compound & symmetry & system & theory & remark & result & measured \\
\hline
triclinic (Te2S2)(SO3F)2 & P-1 & - & the Bethe-Salpeter equation (on r2SCAN's bands) & - & binding energy of the lowest singlet exciton by the Bethe-Salpeter equation 0.851 eV; height of the first bright exciton above the lowest singlet 0.000 meV; separation of the lowest singlet from the first that isn't dark 0.000 meV; total oscillator strength of the first bright exciton 0.62 per nm³; best-polarised oscillator strength of the first bright exciton 1.9 per nm³; height of the lowest singlet exciton above the lowest triplet 1497.9 meV & - \\
orthorhombic ScHfZrN3 & Imm2 & (010) surface plane & r2SCAN meta-GGA & - & work function 1.88 eV & - \\
rhombohedral BiSb3Te6 & R-3m & temperature: 600, bands: hse06, doping: 19 & Boltzmann transport with scattering in proportion to the density of states (r2SCAN's bands fitted to HSE06's, with spin-orbit coupling) & - & Seebeck coefficient with 10¹⁹ electrons per cm³ at 600 K, with scattering in proportion to the density of states -127 μV/K; Seebeck coefficient with 10¹⁹ holes per cm³ at 600 K, with scattering in proportion to the density of states -15 μV/K & - \\
rhombohedral ScTa3O6 & R-3 & (3-1-21) surface plane & r2SCAN meta-GGA & - & surface energy 1.12 J/m2 & - \\
T2-MgAl2C2 & - & temperature: 300 & Boltzmann equation in r2SCAN & - & mean lattice thermal conductivity in r2SCAN at 300 K 19.5 W/(m K); lattice thermal conductivity in its worst direction at 300 K by the Boltzmann equation in r2SCAN 14.90 W/(m K); ratio of the best direction's lattice thermal conductivity to the worst's at 300 K by the Boltzmann equation in r2SCAN 1.47; mean width of the phonons, as a share of their frequency, at 300 K by the Boltzmann equation in r2SCAN 1.44 %; share of the lattice thermal conductivity that is tunnelling between modes at 300 K by the Boltzmann equation in r2SCAN 2.16 % & - \\
LiLaMg2 & Cmcm & (010) surface & r2SCAN meta-GGA & - & work function 2.88 eV & - \\
triclinic Li2CuNi7TiO11 & P1 & - & r2SCAN meta-GGA & - & calculated least direct gap 0.80 eV & - \\
trigonal InGeAsS & P3m1 & wavelength: 580, thickness: 500, diameter: 5, bias: 0, gap: HSE06, bands: semilocal, shift: 0.1 & AMSET (on r2SCAN's bands) & with an input set by hand & mobility of electrons in the photodiode 551.4 cm²/(V s); mobility of holes in the photodiode 224.0 cm²/(V s) & - \\
cubic RhTe2 & Pa-3 & - & r2SCAN meta-GGA & - & phonon-limited resistivity at 300 K along the best direction in r2SCAN 46.14 μΩ cm; ratio of the highest to the lowest resistivity by direction in r2SCAN 1.00; phonon-limited resistivity at 77 K by Ziman's formula in r2SCAN 8.69 μΩ cm; rise of the phonon-limited resistivity with temperature at 300 K in r2SCAN 0.350 % per K; Drude lifetime of the electrons at 300 K in r2SCAN 6.6 fs; plasma energy in r2SCAN 4.02 eV & - \\
Ge2SeS & P21/m & - & HSE06 hybrid DFT & - & calculated band gap 1.53 eV & Ge2SeS (alloy, Pnma): band gap = 1.38 eV (polarised absorption and photoreflectance) \\
MnTiO4 & Cmmm & - & r2SCAN meta-GGA & - & calculated band gap 0.80 eV & - \\
tetragonal MgZnO2 & P-4m2 & - & r2SCAN meta-GGA & - & bulk modulus 137 GPa & - \\